Simulation summary

1. InAl2P3 in Imm2: DFT-PBE calculated E_g 1.55 eV
2. AgHgPS3 in Cc: DFT (r2SCAN) calculated minimum direct band gap 1.589 eV
3. CoPd3 in Pm-3m, on the lattice of Pd3Ir: SevenNet-l3i5 (machine-learned potential) polycrystalline longitudinal elastic wave velocity v_l 4.781 km/s, transverse acoustic velocity v_T in polycrystalline form 2.349 km/s, Debye temperature Θ_D from the average sound velocity 317.0 K
4. GaAl2As3 in P3m1: PBEsol+D3(BJ) calculated E_g 1.23 eV
5. WMoS2Se2 in R3m, pressurized to 3 GPa: rev-vdW-DF2 calculated minimum direct band gap 1.594 eV [experiment: WMoS2Se2 (alloy, P63/mmc): optical gap = 1.74 eV (nanostructure, UV-Vis absorbance)]
6. Sr2ZnBi2 in Ibam: PBE+D3 heat of formation -0.71 eV/atom
7. Ba2LaSbO6 in R-3, ε_biax = +1% in the (0001) plane: DFT (r2SCAN) hole eff. mass (directional harmonic avg.) 6.760 mₑ, E_strained − E_unstrained 2.115 meV atom⁻¹, ⟨σ_∥⟩ (tension positive) 2.098 GPa
8. MnFePtNi in Pmmm: DFT-PBEsol V/N 12.3 Å^3/atom
9. RuCuAl4 in P4/mmm, ε_biax = -1.5% in the (110) plane: DFT-PBEsol D(E) averaged from about 0.2 eV below to about 0.2 eV above E_F 0.340 states/eV per atom, E_strained − E_unstrained 4.888 meV atom⁻¹, ⟨σ_∥⟩ (tension positive) -3.237 GPa
10. Bi-V: rSCAN V/N 31.2 Å^3/atom [experiment: Bi (R-3m): volume = 35.39 Å³/atom (diffraction)]
11. W2MoSi6 in C222, ε_biax = -1% in the (001) plane: DFT (r2SCAN) E_strained − E_unstrained 3.843 meV atom⁻¹, ⟨σ_∥⟩ (tension positive) -4.724 GPa
12. rock salt BaSe, pressurized to 1.5 GPa: DFT-PBE V/N 35.7 Å^3/atom [experiment: BaSe (Fm-3m) at ambient pressure: volume = 35.94 Å³/atom (diffraction)]
13. zinc blende HgSe in F-43m, +4.5% (001) biaxial strain, out-of-plane dimension fixed: DFT (r2SCAN) (remark: without LO-TO splitting) highest-frequency Γ mode without LO–TO splitting 90 cm^-1 [experiment: unstrained HgSe (F-43m): highest zone-centre phonon = 132 cm⁻¹ (far-infrared reflectivity)]
14. Ag2CuAl in P-6m2, pressurized to 4 GPa: DFT (LDA) V/N 14.3 Å^3/atom
15. In8P7As in R3: MACE-MPA-0 (machine-learned potential) (remark: without LO-TO splitting) highest-frequency Γ mode without LO–TO splitting 294 cm^-1
16. Ba2ZrMoO6 in Fm-3m: PW91 net magnetization 0.08 μB/atom
17. ReMoO6 in P21/m: DFT-PBE average Re-site bond length (5 nearest neighbors) 1.874 Å
18. rutile SnO2, [100] axis strained uniaxially by +0.75%: DFT-PBE calculated minimum direct band gap 1.048 eV [experiment: unstrained SnO2 (P42/mnm): band gap = 3.6 eV (300 K, optical)]
19. LiInO2 in I41/amd, -2.4% biaxial strain in the (001) plane: PET-MAD-S 1.6 (machine-learned potential) V/N 10.9 Å^3/atom
20. hcp Ni: DFT-PBEsol D(E) averaged from about 0.2 eV below to about 0.2 eV above E_F 1.960 states/eV per atom, Fermi-surface average of v_F 2.183 10⁵ m/s, spin polarisation of the electronic states near the Fermi level -83.32 %, largest on-site spin moment 0.686 μ_B, energy relative to the face-centred cubic (fcc) structure 26.91 meV atom⁻¹ [experiment: Ni (Fm-3m): ordered moment = 0.6 μB (for Ni, reduced to saturation at 0 K)]
21. ZrTaNbN3 in Imm2, +1% [100] uniaxial strain, lateral dimensions fixed: rev-vdW-DF2 D(E) averaged from about 0.2 eV below to about 0.2 eV above E_F 0.381 states/eV per atom
22. B2 NiAl in Pm-3m, pressurized to 1.5 GPa: r²SCAN+rVV10 D(E) averaged from about 0.2 eV below to about 0.2 eV above E_F 0.398 states/eV per atom, Fermi-surface average of v_F 7.209 10⁵ m/s
23. YScGa4Al2N8 in I-4m2: PET-OMAD-S (machine-learned potential) c44 79.61 GPa
24. Sc2Ni3C6 in Cmmm: DFT-PBE largest on-site spin moment 0.000 μ_B